First-principles data

GeSr2Zn3 (Pmm2, #25) by r2SCAN => heat of formation -0.41 eV per atom
Cd3SSeTe2Zn (Cm, #8) by revPBE0 => calculated energy band gap 2.09 eV
InLaScSn (F-43m, #216) by PET-OMat-S (machine-learned potential) => minimum optical phonon frequency ω_min at the Γ point (imaginary modes negative) 104.2 cm⁻¹
BeTe2Zn (P-4m2, #115) by PBEsol => V/N 24.9 Å³ per atom
In2Te (C2/m), -4.5% biaxial strain in the (001) plane by SOGGA (remark: doubtful) => E_strained − E_unstrained 13.04 meV/atom
PbSiTeO6 (P312) by PBEsol => static dielectric constant ε0 17.1
AlCd3O6Sc (R3m, #160) by evGW0@PBEsol => calculated energy band gap 1.90 eV
Mg2Zn2STe3 (Pmm2), +2% uniaxial strain along [100] by HSE06 => calculated energy band gap 2.11 eV
2H-S2Ta, +3% strain along [1-100], no Poisson relaxation by r2SCAN-L => DOS near EF (about ±0.2 eV) 0.839 states/eV per atom
Al3CuRu2 (Cmmm, #65) by PBEsol => bulk elastic modulus 188 GPa
2-MnP4 (P-1, #2) by r2SCAN => cell parameter a 5.096 Å, b-axis lattice constant 5.815 Å, c 5.842 Å, mass per unit volume 4.095 g/cm3, mean nearest-neighbor separation 2.207 Å, mean separation ⟨d⟩ between phosphorus and its 4 closest neighbors 2.244 Å [experiment: a = 5.861, b = 5.104, c = 5.836 Å (diffraction, on the paper's own axes), density 4.065 g/cm³ (triclinic 2-layer (2L), 298 K, X-ray density)]
CdF6MgRb2 (Fm-3m, #225), under biaxial strain of +1.5% in the (001) plane by vdW-DF-C09 => V/N 15.5 Å³ per atom
CsKSb2STe2Se (P1) by HSE06 => maximum phonon frequency at Γ (simulation cell) 354.2 cm⁻¹, formation energy referenced to the P1 phases of K2Sb2STe2Se and Cs2Sb2STe2Se -4.553 meV/atom
SiSn (Imm2, #44), under uniaxial strain of -4.5% in the [001] direction by MACE-MPA-0 (machine-learned potential) => V/N 28.5 Å³ per atom
Ag2MgSe4Sn (I-4, #82) by LDA => V/N 25.8 Å³ per atom
AuRu2Sc3 (P4/mmm, #123) by PBEsol (remark: doubtful) => electron-phonon resistivity at 300 K 8.7 uOhm cm
AuS3SrY (Cmcm, #63) by SCAN (remark: doubtful: it includes the strain energy of another functional's geometry) => heat of formation -1.84 eV per atom
GdIr3Pt2 (P6/mmm, #191) by MACE-MPA-0 (machine-learned potential) (remark: without LO-TO splitting) => maximum zone-center phonon frequency (no LO-TO splitting) 185 cm⁻¹
LuAl (Pm-3m), -1.6% uniaxial strain along [001] by HSE06 => DOS near EF (about ±0.2 eV) 0.337 states/eV per atom, average Fermi velocity 8.010 10⁵ m/s, E_strained − E_unstrained 1.190 meV/atom, applied uniaxial stress (σ > 0 for tension) -1.051 GPa
PdPtScZn (I-4m2, #119) by r2SCAN-L => calculated energy band gap 0.00 eV
Cd5STe4 (R3m, #160) by PET-OMat-S (machine-learned potential) => heat of formation -0.47 eV per atom
CaGa2LaSi2 (P-3m1, #164) by HSE06 => calculated energy band gap 0.00 eV
CaRhSn (P4/nmm, #129) by LDA => DOS near EF (about ±0.2 eV) 0.705 states/eV per atom
Li2LaS3 (P-3m1) by LDA => V/N 19.2 Å³ per atom